{"formula": "Rh4NiAgAl6", "sg": "No. 12", "xc": "r2SCAN meta-GGA", "cell volume per atom [Å³ per atom]": 13}
{"formula": "CdSn5O6", "case": "isolated sheet", "xc": "r²SCAN+rVV10", "remark": "doubtful", "electron affinity (EA) [eV]": 3.3}
{"formula": "RuCo2PdNi4", "sg": "No. 115", "xc": "DFT (PBEsol)", "cell volume per atom [Å³ per atom]": 11}
{"formula": "Sr2Pt3AuGa4", "sg": "No. 115", "xc": "HSE06 hybrid DFT", "DOS within ~0.2 eV of EF [states/eV per atom]": 0.379}
{"formula": "Xe", "sg": "No. 229", "xc": "HSEsol", "remark": "doubtful: it includes the strain energy of another functional's geometry", "total energy relative to the hexagonal close-packed (A3) phase [meV per atom]": 2.72}
{"formula": "Pu2Pt2In", "sg": "No. 127", "xc": "DFT (PBEsol)", "remark": "not the ground state", "cell volume per atom [Å³ per atom]": 22}
{"formula": "Co4PtRh3", "sg": "No. 160", "xc": "MACE-MPA-0 (machine-learned potential)", "Hill shear modulus [GPa]": 110.7, "VRH-averaged elastic modulus E [GPa]": 286.2, "elastic modulus C11 [GPa]": 424.1, "elastic modulus C12 [GPa]": 160.3, "elastic modulus C13 [GPa]": 131.1, "elastic modulus C33 [GPa]": 382.9}
{"formula": "TiNb2Ru4Al", "sg": "R3m", "case": "R3m order with 50% unlike pairs", "xc": "HSE06 hybrid DFT", "theoretical energy gap [eV]": 0.0}
{"formula": "Fe2Co3Ni2", "sg": "No. 160", "xc": "SevenNet-0 (machine-learned potential)", "cell volume per atom [Å³ per atom]": 10}
{"formula": "Pt", "xc": "MEAM (force field)", "cell volume per atom [Å³ per atom]": 15, "experimental value": "volume = 15.08 Å³/atom (diffraction)"}
{"formula": "powellite (CaMoO4)", "xc": "r²SCAN+rVV10", "cell volume per atom [Å³ per atom]": 13, "experimental value": "volume = 12.99 Å³/atom (298 K, diffraction)"}
{"formula": "Na4Cd4P2BiSb", "sg": "No. 6", "xc": "DFT (PBEsol)", "cell volume per atom [Å³ per atom]": 25}